Calculated properties

At the r²SCAN+D3(BJ) level, HfVO4 in C2/m shows a largest spin moment on one atom of 0.786 μB. According to DFT-r2SCAN, monoclinic lithium orthotantalate in P2/c, #13 has a lattice constant a of 6.007 Å, a lattice constant b of 5.984 Å and a lattice constant c of 12.77 Å. At the N12 level, orthorhombic LaMn₂SiN(100) surface in Cmcm, #63 (7.6 Å film) (remark: not the ground state; doubtful: it includes the strain energy of another functional's geometry) shows a surface energy of 2.0 J/m². At the DFT-r2SCAN level, triclinic intermetallic LaNiCu₂(001) surface in P1̄, #2 (18.0 Å film) shows a surface energy of 1.2 J/m². According to DFT-PBEsol, the (010) facet of monoclinic cesium strontium zinc sulfide (Cs₂SrZn₂S₄) in C2/m, #12 (8.1 Å film) has an electron affinity of 2.4 eV. According to WC, a (101̄1)-oriented film of intermetallic Ti₂Ta (about 9 Å thick) has a work function of 4.5 eV. According to HSE12, the (112̄0) facet of trigonal silver manganese selenide (AgMnSe₂) in P3̄m1, #164 (5.6 Å film) has a net moment of 1.0 μB per atom. At the HISS level, orthorhombic strontium orthostannate in Cmce, #64 shows a computed band gap of 5.7 eV. Experiment gives Sr2SnO4 (Cmce) an optical gap of 4.6 eV (roughly, at an unstated temperature, by optical absorption). According to DFT-PBEsol, monoclinic intermetallic La₂NiAu₂(010) surface in C2/m, #12 (6.0 Å film) has a density of states within about 0.2 eV of the Fermi level of 0.832 states/eV per atom. According to PET-OMat-S (machine-learned potential), monoclinic intermetallic W₅Mo(110) surface in C2/m, #12 (12.0 Å film) has a surface energy of 3.5 J/m². At the DFT (LDA) level, hexagonal intermetallic PtCu₃(0001) surface in P6₃/mmc, #194 (10.6 Å film) (remark: doubtful) shows a density of states within about 0.2 eV of the Fermi level of 0.423 states/eV per atom. At the DFT-r2SCAN level, cubic copper platinum antimonide (CuPtSb) in F4̄3m, #216 shows a lattice constant a of 6.093 Å.